DFT results

At the r2SCAN shifted to the HSE06 gap level, Tl2Mg(SeO3)2 (R-3m) shows a lowest photon energy with direct absorption coefficient α<sub>dir</sub> ≥ 1 μm⁻¹ of 4.27 eV, a calculated absorption onset energy minus bandgap of 0.13 eV, a lowest photon energy with direct absorption coefficient α<sub>dir</sub> ≥ 10 μm⁻¹ of 4.65 eV, an absorption coefficient at 589 nm from direct transitions of 0.00 per μm and an ideal PCE at 0.5 μm absorber thickness (direct transitions only) of 0.0 %.
At the r2SCAN+U level, Cs<sub>3</sub>MoF<sub>6</sub> (I4/mmm) shows an average volume per atom of 23 Å3/atom.
According to GW (G0W0@r2SCAN), Sn2Nb2O7 (C2/m) has a calculated lowest direct bandgap of 3.34 eV, a spectral weight of the quasiparticle peak at the VBM of 0.78, a quasiparticle residue at the bottom of the conduction band of 0.78, a calculated band gap with SOC of 3.10 eV and a calculated lowest direct energy gap with spin–orbit effects of 3.33 eV. When Sn2Nb2O7 (pyrochlore, cubic, Fd-3m) is measured, the band gap is 2.22 eV (powder, UV-vis diffuse reflectance).
At the r2SCAN level, CrCoP (Pnma) shows a Cr 3d orbital occupancy per atom of 5.1, a barycentre of the filled part of the Cr 3d band referenced to the Fermi energy of -2.41 eV, a Co 3d orbital occupancy per atom of 7.9, a barycentre of the filled part of the Co 3d band referenced to the Fermi energy of -2.44 eV, a P 3p orbital occupancy per atom of 3.8 and a barycentre of the filled part of the P 3p band referenced to the Fermi energy of -5.61 eV.